{"compound": "Ti4RuCu3", "space_group": "P4mm", "method": "PBEsol", "remark": "without LO-TO splitting", "maximum zone-center phonon frequency (no LO-TO splitting) [cm-1]": 296}
{"compound": "KAuCl2", "space_group": "R-3m", "method": "PBEsol", "remark": "without LO-TO splitting", "maximum zone-center phonon frequency (no LO-TO splitting) [cm-1]": 348}
{"compound": "SnSeTe", "space_group": "P-3m1", "system": "on the lattice of TiSeTe", "method": "rev-vdW-DF2", "remark": "without LO-TO splitting", "maximum zone-center phonon frequency (no LO-TO splitting) [cm-1]": 231}
{"compound": "monoclinic Cu2GeS3", "method": "PET-MAD-S 1.6 (machine-learned potential)", "remark": "without LO-TO splitting", "maximum zone-center phonon frequency (no LO-TO splitting) [cm-1]": 387}
{"compound": "CaSn2", "space_group": "Cmcm", "method": "PBEsol", "remark": "without LO-TO splitting", "maximum zone-center phonon frequency (no LO-TO splitting) [cm-1]": 203}
{"compound": "scheelite-type YVO4", "space_group": "I4_1/a", "experimental value": "highest zone-centre phonon 828 cm⁻¹ (Raman scattering)", "method": "HSE06", "remark": "without LO-TO splitting", "maximum zone-center phonon frequency (no LO-TO splitting) [cm-1]": 876}
{"compound": "GaAl2As2Sb", "space_group": "Imm2", "method": "PBEsol", "remark": "without LO-TO splitting", "maximum zone-center phonon frequency (no LO-TO splitting) [cm-1]": 347}
{"compound": "ZrPt6Si4", "space_group": "P-6m2", "method": "MACE-MPA-0 (machine-learned potential)", "remark": "without LO-TO splitting", "maximum zone-center phonon frequency (no LO-TO splitting) [cm-1]": 405}
{"compound": "FePdPt2", "space_group": "P4/mmm", "system": "+0.75% uniaxial deformation along [110]", "method": "N12", "remark": "without LO-TO splitting", "maximum zone-center phonon frequency (no LO-TO splitting) [cm-1]": 212}
{"compound": "half-Heusler ZrNiGe", "system": "+3% equibiaxial strain in (001), other strain components zero", "method": "PBEsol", "remark": "without LO-TO splitting", "maximum zone-center phonon frequency (no LO-TO splitting) [cm-1]": 232}
{"compound": "Ag2AlAsS4", "space_group": "P1", "system": "under biaxial strain of +1.6% in the (001) plane", "method": "PET-MAD-S 1.6 (machine-learned potential)", "remark": "without LO-TO splitting", "maximum zone-center phonon frequency (no LO-TO splitting) [cm-1]": 496}
{"compound": "Ga2Ge2O7", "space_group": "C2/m", "method": "PBEsol", "remark": "without LO-TO splitting", "maximum zone-center phonon frequency (no LO-TO splitting) [cm-1]": 1044}
{"compound": "beta1-Cu3Al", "space_group": "Fm-3m", "system": "+1% uniaxial deformation along [001]", "method": "r2SCAN", "remark": "without LO-TO splitting", "maximum zone-center phonon frequency (no LO-TO splitting) [cm-1]": 301}
{"compound": "Cd4SSeTe2", "space_group": "P-42m", "method": "LDA", "remark": "without LO-TO splitting", "maximum zone-center phonon frequency (no LO-TO splitting) [cm-1]": 252}
{"compound": "Hg2Ge2P3Sb", "space_group": "C2", "system": "on the lattice of Hg2Ge2P3As", "method": "PBEsol", "remark": "without LO-TO splitting", "maximum zone-center phonon frequency (no LO-TO splitting) [cm-1]": 388}
{"compound": "CoNiSn4", "space_group": "R-3m", "method": "PET-OMat-S (machine-learned potential)", "remark": "without LO-TO splitting", "maximum zone-center phonon frequency (no LO-TO splitting) [cm-1]": 181}
{"compound": "Ru", "system": "+1% uniaxial deformation along [1-100]", "method": "PET-MAD-S 1.6 (machine-learned potential)", "remark": "without LO-TO splitting", "maximum zone-center phonon frequency (no LO-TO splitting) [cm-1]": 226}
{"compound": "AgIn2AsS2", "space_group": "I-4m2", "system": "pressurized to 4 GPa", "method": "SOGGA11", "remark": "without LO-TO splitting", "maximum zone-center phonon frequency (no LO-TO splitting) [cm-1]": 305}
{"compound": "L12 CrNi3", "space_group": "Pm-3m", "system": "-2% uniaxial deformation along [001]", "method": "MEAM (force field)", "remark": "without LO-TO splitting", "maximum zone-center phonon frequency (no LO-TO splitting) [cm-1]": 283}
{"compound": "MgCd2ZnSe4", "space_group": "R3m", "system": "on the lattice of MgCd2ZnS4", "method": "PBEsol", "remark": "without LO-TO splitting", "maximum zone-center phonon frequency (no LO-TO splitting) [cm-1]": 365}
{"compound": "Rb2LiIrCl6", "space_group": "I4/m", "method": "r2SCAN", "remark": "doubtful; without LO-TO splitting", "maximum zone-center phonon frequency (no LO-TO splitting) [cm-1]": 334}
{"compound": "Pb5S2Se3", "space_group": "R-3m", "method": "HSE06", "remark": "without LO-TO splitting", "maximum zone-center phonon frequency (no LO-TO splitting) [cm-1]": 228}
{"compound": "AgCuAl2O4", "space_group": "P-6m2", "system": "+0.5% biaxial strain in the (0001) plane", "method": "r2SCAN", "remark": "without LO-TO splitting", "maximum zone-center phonon frequency (no LO-TO splitting) [cm-1]": 829}
{"compound": "CaTeO4", "space_group": "P2/c", "method": "PBEsol", "remark": "without LO-TO splitting", "maximum zone-center phonon frequency (no LO-TO splitting) [cm-1]": 777}
{"compound": "YBiO2I2", "space_group": "P4mm", "system": "+3% biaxial strain in the (001) plane", "method": "rVV10", "remark": "without LO-TO splitting", "maximum zone-center phonon frequency (no LO-TO splitting) [cm-1]": 418}
{"compound": "MoAlB4", "space_group": "P6/mmm", "system": "-1.6% uniaxial deformation along [1-100]", "method": "HSE06", "remark": "without LO-TO splitting", "maximum zone-center phonon frequency (no LO-TO splitting) [cm-1]": 941}
{"compound": "Cd2SeTe", "space_group": "P3m1", "method": "Stillinger-Weber (force field)", "remark": "without LO-TO splitting", "maximum zone-center phonon frequency (no LO-TO splitting) [cm-1]": 245}
{"compound": "TaVWSi6", "space_group": "Fmm2", "method": "PET-MAD-S 1.6 (machine-learned potential)", "remark": "without LO-TO splitting", "maximum zone-center phonon frequency (no LO-TO splitting) [cm-1]": 423}
{"compound": "BaPtSi3", "space_group": "I4mm", "method": "r2SCAN", "remark": "without LO-TO splitting", "maximum zone-center phonon frequency (no LO-TO splitting) [cm-1]": 335}
{"compound": "BaAgZn2Ga", "space_group": "Imm2", "method": "r2SCAN", "remark": "without LO-TO splitting", "maximum zone-center phonon frequency (no LO-TO splitting) [cm-1]": 170}
{"compound": "HfPb2SiO8", "space_group": "I-4m2", "method": "PET-OMat-S (machine-learned potential)", "remark": "without LO-TO splitting", "maximum zone-center phonon frequency (no LO-TO splitting) [cm-1]": 897}
{"compound": "MgZnSn2As4", "space_group": "I-4", "system": "under biaxial strain of +2% in the (100) plane", "method": "PET-OMat-S (machine-learned potential)", "remark": "without LO-TO splitting", "maximum zone-center phonon frequency (no LO-TO splitting) [cm-1]": 282}